Computed values

## AuPSe2 [P1, no. 1]
r²SCAN+D3(BJ) results
V/N: 23.7 Å³/atom

## CdInLa2 [P4/mmm, no. 123]
HSE06 results
DOS within ~0.2 eV of E_F: 0.768 states/eV per atom
mean magnitude of the group velocity on the Fermi surface: 2.849 10⁵ m/s

## Mo2YLaN6 [Amm2, no. 38], -2.25% equibiaxial strain in (010)
r2SCAN results
calculated lowest direct band-gap energy E_dir: 1.042 eV

## Co8Pd [I4/mmm, no. 139], +1% equibiaxial strain in (001)
SevenNet-0 (machine-learned potential) results
V/N: 11.4 Å³/atom

## Ca2LiPSe [P4/mmm, no. 123]
GW (G0W0 from r²SCAN) results
calculated lowest direct band-gap energy E_dir: 2.564 eV

## GaIn5N6 [P2/m, no. 10]
PBEsol results
V/N: 12.1 Å³/atom

## corundum-type In2O3 [R-3c], -1.5% biaxial strain in the (11-20) plane
PBEsol results
remark: without LO-TO splitting
highest optical phonon frequency at Γ: 603 cm^-1
experimental value: unstrained In2O3 (R-3c): highest zone-centre phonon = 590.3 cm⁻¹ (powder, room-temperature Raman scattering)

## tetragonal potassium azide [I4/mcm, no. 140], uniaxial strain ∥ [100]: -3%, transverse dimensions constant
LDA results
total energy per atom referenced to zero strain: 2.876 meV/atom
longitudinal stress in uniaxial tension (+) or compression (−): -2.135 GPa